{"compound": "strontium monoselenide (SrSe)", "space_group": "Fm-3m", "system": "+3.6% shear strain between [001] and [110]", "method": "PBE+D3(BJ)", "average ε∞": 5.371, "long-wavelength refractive index n∞ averaged over polarisation directions": 2.317, "measured": "unstrained SrSe (Fm-3m): refractive index 2.22 (at 589 nm); unstrained SrSe (rock-salt, Fm-3m): electronic permittivity 4.9"}
{"compound": "rock-salt strontium monosulfide", "space_group": "Fm-3m", "method": "PBE", "average ε∞": 4.648, "long-wavelength refractive index n∞ averaged over polarisation directions": 2.156, "optical anisotropy Δn (ne − no)": 0.000, "measured": "electronic permittivity 4.4 (rock-salt), refractive index 2.107 (at 589 nm, tabulated sodium D-line value)"}
{"compound": "zinc-blende ZnO", "method": "PBE", "remark": "doubtful", "average ε∞": 5.954, "measured": "ZnO (P63mc): electronic permittivity 3.7 (optical frequencies)"}
{"compound": "1T-SnSSe", "system": "+2.4% biaxial strain in the (0001) plane, other dimensions held", "method": "r2SCAN+D3(BJ)", "remark": "doubtful", "average ε∞": 8.854}
{"compound": "ordered Na0.5Li0.5TaS3", "space_group": "R3", "method": "PBE", "remark": "doubtful", "average ε∞": 12.59, "long-wavelength refractive index n∞ averaged over polarisation directions": 3.548}
{"compound": "InAlO3", "space_group": "P63/mmc", "method": "r2SCAN", "average ε∞": 3.636, "long-wavelength refractive index n∞ averaged over polarisation directions": 1.907, "optical anisotropy Δn (ne − no)": -0.063}
{"compound": "marcasite-type osmium diphosphide", "system": "+1% uniaxial strain along [100]", "method": "r2SCAN", "remark": "doubtful", "average ε∞": 16.17, "long-wavelength refractive index n∞ averaged over polarisation directions": 4.021}
{"compound": "BeCd3S2Se2", "space_group": "P3m1", "method": "PBEsol", "remark": "doubtful", "average ε∞": 6.684, "long-wavelength refractive index n∞ averaged over polarisation directions": 2.585}
{"compound": "ordered Zr0.5Ti0.5O2", "space_group": "P-42_1m", "method": "PBE", "average ε∞": 6.320, "long-wavelength refractive index n∞ averaged over polarisation directions": 2.514, "optical anisotropy Δn (ne − no)": 0.160, "measured": "Zr0.5Ti0.5O2 (Pbcn): refractive index 2.2 (film, at 500 nm)"}
{"compound": "strontium dichloride (SrCl2)", "space_group": "Pnnm", "method": "PBEsol", "remark": "doubtful: the cell may not be fully relaxed", "average ε∞": 2.652, "measured": "SrCl2 (fluorite, Fm-3m): electronic permittivity 2.72 (low temperature)"}
{"compound": "rock-salt magnesium monoxide", "method": "LDA", "average ε∞": 3.098, "long-wavelength refractive index n∞ averaged over polarisation directions": 1.760, "optical anisotropy Δn (ne − no)": 0.000, "measured": "electronic permittivity 2.95 (square of refractive index), refractive index 1.735 (at 589 nm)"}
{"compound": "ordered In0.25Ga0.75Se0.75S0.25", "space_group": "P3m1", "system": "+1% uniaxial strain along [0001]", "method": "PBE+D3(BJ)", "remark": "doubtful", "average ε∞": 7.527}
{"compound": "ordered In0.5Ga0.25Al0.25P", "space_group": "Cm", "system": "-3% biaxial strain in the (001) plane", "method": "r2SCAN+D3(BJ)-ATM", "average ε∞": 8.889, "long-wavelength refractive index n∞ averaged over polarisation directions": 2.981}
{"compound": "MgSb2O6", "space_group": "P42/mnm", "system": "+1.5% biaxial strain in the (001) plane", "method": "PBE", "remark": "doubtful", "average ε∞": 4.372, "long-wavelength refractive index n∞ averaged over polarisation directions": 2.091, "measured": "unstrained MgSb2O6 (bystromite, P42/mnm): refractive index 1.885 (at 589 nm)"}
{"compound": "ordered Ga0.5Al0.5As", "space_group": "R3m", "system": "-1.6% biaxial strain in the (0001) plane", "method": "PBEsol", "remark": "doubtful", "average ε∞": 11.42, "long-wavelength refractive index n∞ averaged over polarisation directions": 3.380}
{"compound": "MgGeZnO3", "space_group": "P3m1", "system": "on the lattice of MgCdZnO3", "method": "PBEsol", "remark": "doubtful", "average ε∞": 5.824}
{"compound": "mercury(II) telluride (HgTe)", "space_group": "P3_221", "method": "r2SCAN", "remark": "doubtful", "average ε∞": 12.21, "measured": "HgTe (F-43m): electronic permittivity 15.1"}
{"compound": "InAlS3", "space_group": "P6_3/mmc", "system": "+1% uniaxial strain along [11-20]", "method": "PBEsol", "remark": "doubtful", "average ε∞": 7.670, "long-wavelength refractive index n∞ averaged over polarisation directions": 2.769}
{"compound": "rock-salt LiCl", "space_group": "Fm-3m", "system": "-2% biaxial strain in the (001) plane", "method": "LDA", "average ε∞": 3.138, "long-wavelength refractive index n∞ averaged over polarisation directions": 1.771, "optical anisotropy Δn (ne − no)": 0.007, "measured": "unstrained LiCl (Fm-3m): electronic permittivity 2.78; unstrained LiCl (rocksalt, Fm-3m): refractive index 1.66 (single crystal)"}
{"compound": "KCaCO3F", "space_group": "P-6m2", "method": "PBE+D3", "average ε∞": 2.435, "long-wavelength refractive index n∞ averaged over polarisation directions": 1.560, "optical anisotropy Δn (ne − no)": -0.129}
{"compound": "rock-salt aluminium nitride", "system": "+2.4% shear strain between [001] and [110]", "method": "PBEsol", "average ε∞": 5.158, "measured": "unstrained AlN (P63mc): electronic permittivity 4.6"}
{"compound": "K2NiCl4", "space_group": "P4/mmm", "method": "PBEsol", "remark": "doubtful", "average ε∞": 2.762, "long-wavelength refractive index n∞ averaged over polarisation directions": 1.662}
{"compound": "ordered Cd0.5Zn0.5S", "space_group": "P6_3mc", "system": "+2% biaxial strain in the (10-10) plane", "method": "PBEsol", "remark": "doubtful", "average ε∞": 6.318, "long-wavelength refractive index n∞ averaged over polarisation directions": 2.514}
{"compound": "alpha-cristobalite SiO2", "space_group": "P41212", "system": "+1.5% biaxial strain in the (001) plane", "method": "PBEsol", "average ε∞": 2.210, "long-wavelength refractive index n∞ averaged over polarisation directions": 1.487, "optical anisotropy Δn (ne − no)": -0.006, "measured": "unstrained SiO2 (P43212): electronic permittivity 2.202 (along c); unstrained SiO2 (low (α) cristobalite, P41212): refractive index 1.48 (at 589 nm, mean index); unstrained SiO2 (α-cristobalite, P41212): size of the birefringence 0.003 (at 589 nm, approximate value)"}
{"compound": "h-ScN", "space_group": "P63/mmc", "method": "PW91", "remark": "doubtful", "average ε∞": 8.175, "long-wavelength refractive index n∞ averaged over polarisation directions": 2.859, "measured": "ScN (Fm-3m): electronic permittivity 8.3 (film, spectroscopic ellipsometry), refractive index 2.46"}
{"compound": "ordered AlP0.375As0.625", "space_group": "Pm", "system": "-1.2% uniaxial strain along [001]", "method": "PBEsol", "remark": "doubtful", "average ε∞": 9.037, "long-wavelength refractive index n∞ averaged over polarisation directions": 3.006}
{"compound": "ordered Sn0.75Si0.25O2", "space_group": "R-3", "system": "+0.8% biaxial strain in the (0001) plane", "method": "PBEsol", "remark": "doubtful", "average ε∞": 5.364, "long-wavelength refractive index n∞ averaged over polarisation directions": 2.316}
{"compound": "InGa2P3", "space_group": "I-4m2", "system": "-2.4% uniaxial strain along [100]", "method": "PBEsol", "remark": "doubtful", "average ε∞": 10.84, "long-wavelength refractive index n∞ averaged over polarisation directions": 3.293}
{"compound": "layered caesium antimony iodide", "method": "PBE", "average ε∞": 5.140, "long-wavelength refractive index n∞ averaged over polarisation directions": 2.267}
{"compound": "tetragonal yttrium oxide chloride", "method": "LDA", "average ε∞": 4.447, "long-wavelength refractive index n∞ averaged over polarisation directions": 2.109, "optical anisotropy Δn (ne − no)": -0.061}
{"compound": "cadmium(II) selenide (CdSe)", "space_group": "F-43m", "system": "on the lattice of CdS", "method": "PBEsol", "remark": "doubtful", "average ε∞": 7.915, "long-wavelength refractive index n∞ averaged over polarisation directions": 2.813, "measured": "unstrained CdSe (P63mc): refractive index 2.45; unstrained CdSe (wurtzite, P63mc): electronic permittivity 5.8"}
{"compound": "ordered In0.25Al0.75P0.5As0.5", "space_group": "Pmm2", "method": "PBEsol", "remark": "doubtful", "average ε∞": 9.717}